At the r2SCAN+U level, Al$_{3}$GaO$_{6}$ (R3) (remark: without LO-TO splitting) shows a highest zone-center phonon of 743 cm-1. According to PBE0, Hf$_{2}$Ba$_{3}$O$_{7}$ (I4/mmm) (remark: without LO-TO splitting) has a highest zone-center phonon of 681 cm-1. At the hybrid DFT (HSE06) level, K3InP2 (Ibam) (remark: without LO-TO splitting) shows a highest zone-center phonon of 275 cm-1. According to DFT (r2SCAN), In$_{2}$Ca$_{3}$O$_{6}$ (Pmc2$_{1}$) (remark: without LO-TO splitting) has a highest zone-center phonon of 619 cm-1. According to hybrid DFT (HSE06), MoZrO$_{5}$ (C2/c) (remark: without LO-TO splitting) has a highest zone-center phonon of 1008 cm-1. According to r2SCANh, ilmenite NbLiO$_{3}$ (remark: without LO-TO splitting) has a highest zone-center phonon of 805 cm-1. Experimentally, it has a highest zone-centre phonon of 738 cm⁻¹ (powder, Raman scattering). At the r2SCAN+U level, Mo$_{2}$WO$_{6}$ (P4$_{2}$/mnm) (remark: without LO-TO splitting) shows a highest zone-center phonon of 819 cm-1. According to hybrid DFT (HSE06), NaSi2N3 (Cmc21) (remark: without LO-TO splitting) has a highest zone-center phonon of 1128 cm-1. At the r2SCAN+rVV10 level, InSiSe$_{3}$ (R-3) (remark: without LO-TO splitting) shows a highest zone-center phonon of 539 cm-1. At the r2SCAN+rVV10 level, Ga$_{4}$TeSe$_{3}$ (P6$_{3}$mc) (remark: without LO-TO splitting) shows a highest zone-center phonon of 303 cm-1. According to r2SCAN+U, jimboite (Mn$_{3}$B$_{2}$O$_{6}$) (remark: without LO-TO splitting) has a highest zone-center phonon of 1276 cm-1. At the r2SCANh level, Sr6YAl(BO3)6 (R-3) (remark: without LO-TO splitting) shows a highest zone-center phonon of 1357 cm-1.